Computed values

Task: estimate the r2SCAN+D3(BJ)-ATM result for Sc₂S₃ (space group R3̄c, No. 167).
Answer: theoretical E_g 1.89 eV
Measurements on Sc2S3 (Fddd) find a band gap of 2.8 eV.

Q: What does PBEsol give for SrCaAuAl (space group Amm2) (on the lattice of SrCaAuZn)?
A: The theoretical E_g is 0.00 eV.

Q: What does HSE06 give for MgGa₂Se₄ (space group Fd3̄m, No. 227)?
A: The theoretical E_g is 1.56 eV.
Experimentally, MgGa2Se4 (defect chalcopyrite-like, tetragonal, I-4) has a band gap of 2.96 eV (powder, 300 K, UV-Vis-NIR diffuse reflectance).

Q: What does HSE06+D3(BJ) give for orthorhombic SiS₂ (space group Ibam, No. 72) (-2.25% strain along the [010] axis, no transverse cell relaxation)?
A: The theoretical E_g is 3.83 eV.

Q: What does MS-PBEl give for BaAu₂Sn (space group R3̄m, No. 166)?
A: The theoretical E_g is 0.00 eV.

Q: What does DD-r2SCANH give for 4H-SnS₂ (space group P6₃mc, No. 186) (shear strain of +3.38% between the [11̄00] and [0001] directions)?
A: The theoretical E_g is 2.33 eV.
As measured, unstrained SnS2 (4-layer polytype, P63mc) has a band gap of 2.22 eV (optical absorption).

Task: estimate the HSE06 result for La₂YTi (space group Pmmm, No. 47) (fixed La₂YSc cell).
Answer: theoretical E_g 0.00 eV

Task: estimate the LC-ωPBE result for Cd₃Zn₃S₂Te₄ (space group Cm, No. 8) (+1% (001) biaxial strain).
Answer: theoretical E_g 5.92 eV

Q: What does HSE06 give for W₂IrNi (space group Pmm2, No. 25) (-1.5% strain applied along the [100] axis)?
A: The theoretical E_g is 0.00 eV.

Q: What does HISS give for fcc Cu (+2% strain applied along the [110] axis)?
A: The theoretical E_g is 0.00 eV.
Measurements on unstrained Cu (Fm-3m) find a band gap of 0 eV (a metal, no gap).

Q: What does HSE06 give for Zr3CN2 (space group Cm) (on the lattice of Nb3CN2)?
A: The theoretical E_g is 0.00 eV.

Task: estimate the HSE06 result for MgCaO₂ (space group R3̄m, No. 166) (-2.4% (0001) biaxial strain).
Answer: theoretical E_g 5.99 eV